Fe2Co2Al (10-17) (No. 166)
functional: r²SCAN
surface energy: 2.63 J m-2

copper(I) chromite (No. 194)
functional: r2SCAN+U
largest site-resolved magnetic moment: 2.44 μB
magnetization: 0.00 T
ferromagnetic stabilization energy relative to the lowest competing magnetic order: -7 meV per magnetic atom
experiment: CuCrO2 (R-3m): ordered moment = 2.8 μB (for Cr, give or take 0.2, the largest moment of an elliptical helix, at 5 K, by neutron diffraction, on a single crystal)

InGaAsP (R3m)
functional: HSE
theoretical smallest direct gap: 1.12 eV

Li5AsSe4Cl2 (No. 38)
functional: r2SCAN+rVV10
density ρ: 3.31 g/cm³
formation energy with respect to competing phases: 22 meV per atom
cohesive energy: 3.30 eV per atom

Rb2PtAs2 (Cmcm)
functional: r²SCAN
bulk modulus B_0: 21 GPa

orthorhombic beryllium silicon nitride (No. 33)
functional: HSE
total magnetic moment per atom: 0.00 μ_B/atom

Mg2SeS (No. 115)
functional: r2SCAN+rVV10
volume: 24.2 Å^3/atom

Ag6MgF12 (R-3)
functional: r²SCAN
E_form: -1.68 eV per atom

Ti3GaO (No. 63)
functional: r²SCAN
E_form: -1.46 eV per atom

BaBe2N2 (No. 140)
functional: r²SCAN
density ρ: 4.53 g/cm³
formation energy with respect to competing phases: -109 meV per atom
cohesive energy: 4.99 eV per atom

Ti2Ni3Zn (10-13) (No. 164), nonmagnetic calculation
functional: GGA-PBEsol
surface energy: 2.07 J m-2

Ni8Ir (No. 139)
functional: r²SCAN
volume: 11.0 Å^3/atom